[HSE06] Ba1 N2 Zr1 (I-42d, No. 122): theoretical smallest direct gap = 3.172 eV, hole mass (harmonic mean over directions) = 0.810 m_e; vs measured: Ba1 N2 Zr1 (P4/nmm): smallest direct gap 1.99 eV (298 K, diffuse reflectance)
[HSEsol] As1 Nb9 O25 (P4/n, No. 85), +3% uniaxial deformation along [110], cell otherwise fixed: theoretical smallest direct gap = 3.743 eV
[LDA] C10H10Br2N2 (P-1): theoretical smallest direct gap = 1.090 eV
[PBEsol] Ba1 O6 Pb1 Ti2 (Amm2, No. 38): theoretical smallest direct gap = 2.391 eV
[HSE06] silica (SiO2) (P6_222, No. 180), +2.4% uniaxial deformation along [0001]: theoretical smallest direct gap = 7.569 eV, energy relative to the unstrained cell = 2.704 meV/atom, uniaxial stress, positive in tension = 2.722 GPa; vs measured: unstrained SiO2 (P42/mnm): optical gap 8.75 eV (single crystal, 290 K, optical absorption threshold)
[B3PW91] Hg3Pb2S2Te3 (Cm): theoretical smallest direct gap = 1.693 eV
[PBEsol] Cd3 Hg1 S10 Zn6 (Pm, No. 6): theoretical smallest direct gap = 1.052 eV
[LDA] B2 lithium chloride: theoretical smallest direct gap = 4.814 eV; vs measured: LiCl (NaCl structure, Fm-3m): band gap 9.4 eV
[HSE06@PBE] 2H-SiGe: theoretical smallest direct gap = 1.070 eV
[HSE06] Mg3Pb3Se5Te (P3m1), on the lattice of Mg3Cd3Se5Te: theoretical smallest direct gap = 1.649 eV, hole mass (harmonic mean over directions) = 0.752 m_e
[B1WC] selenium dioxide (SeO2) (P2_12_12_1, No. 19), +1.2% shear deformation between [100] and [001]: theoretical smallest direct gap = 4.815 eV
[r2SCAN+D3(BJ)] PF3 (P63), at 1 GPa: theoretical smallest direct gap = 6.491 eV
[SCAN] Ge3 O8 Sn5 (P4mm, No. 99), P4mm chemical order, 33% hetero-pairs: theoretical smallest direct gap = 0.970 eV
[HSE06] Cu1 Ga1 O6 Si2 (R3, No. 146), 5 GPa: theoretical smallest direct gap = 2.917 eV
[HSE06+D3(BJ)] Br2 Ge1 Y2 (P-3m1, No. 164), at the lattice parameters of La2GeBr2: theoretical smallest direct gap = 1.556 eV
[HSE06] Mg2 O3 Zn1 (P-3m1, No. 164): theoretical smallest direct gap = 4.960 eV
[HSE06] digallium pentatelluride (Ga2Te5) (I4/m, No. 87): theoretical smallest direct gap = 1.682 eV, hole mass (harmonic mean over directions) = 0.457 m_e; vs measured: Ga2Te5 (I4/m): smallest direct gap 1.36 eV (film, optical absorption corrected for scattering)
[HSE06] Ga2 N5 Sc1 Y2 (Imm2, No. 44): theoretical smallest direct gap = 2.604 eV
[HSE06] Ca2 N1 Sb1 Zn1 (P2_1/m, No. 11), at the lattice parameters of Sr2ZnNSb: theoretical smallest direct gap = 1.183 eV
[HSE06] Ba2ZnTeO6 (R-3m): theoretical smallest direct gap = 4.049 eV
[CAM-B3LYP] Bi1 Br2 Ca8 P1 Te4 (C222, No. 21): theoretical smallest direct gap = 3.997 eV
[HSE12] Hg2 O8 Pd2 Pt1 (C2/m, No. 12): theoretical smallest direct gap = 2.824 eV, median energy of the optical transitions = 5.763 eV
[r2SCAN] Ca1 Ge1 Li2 Se4 (I-42m, No. 121): theoretical smallest direct gap = 1.564 eV
[LAK] MgIn2GeN4 (Pmm2): theoretical smallest direct gap = 0.645 eV
[LDA] K1 O1 Tl1 (C2/m, No. 12), +1.6% uniaxial deformation along [100], cell otherwise fixed: theoretical smallest direct gap = 1.589 eV
[LDA] C3H6N10O3 (P1, No. 1), 2 GPa: theoretical smallest direct gap = 1.462 eV
[CAM-B3LYP] Cd1 Cs1 La1 S3 (Cmcm, No. 63): theoretical smallest direct gap = 6.554 eV
[r2SCAN] 3R-tungsten disulfide (R3m, No. 160), +4.5% shear deformation between [1-100] and [11-20]: theoretical smallest direct gap = 2.042 eV; vs measured: unstrained WS2 (3R, R3m): smallest direct gap 2.06 eV (77 K, A exciton transition energy, exciton binding not added)
[HSEsol] Al3GaN4 (Pm-3m): theoretical smallest direct gap = 3.402 eV, median energy of the optical transitions = 10.59 eV; vs measured: Al0.75Ga0.25N (alloy, wurtzite, P63mc): band gap 5.25 eV (film, 300 K, deep-UV photoluminescence)
[TPSSh] C2H4N4 (Cc, No. 9): theoretical smallest direct gap = 6.160 eV
[GW (G0W0@PBEsol)] Mg2ZrTiO6 (R3): theoretical smallest direct gap = 5.828 eV
[evGW@r2SCAN] La4 O12 Ti3 (R-3, No. 148), +1.6% biaxial strain parallel to (0001), zero out-of-plane strain: theoretical smallest direct gap = 5.557 eV; vs measured: unstrained La4 O12 Ti3 (R-3): band gap 3.9 eV (powder, diffuse reflectance)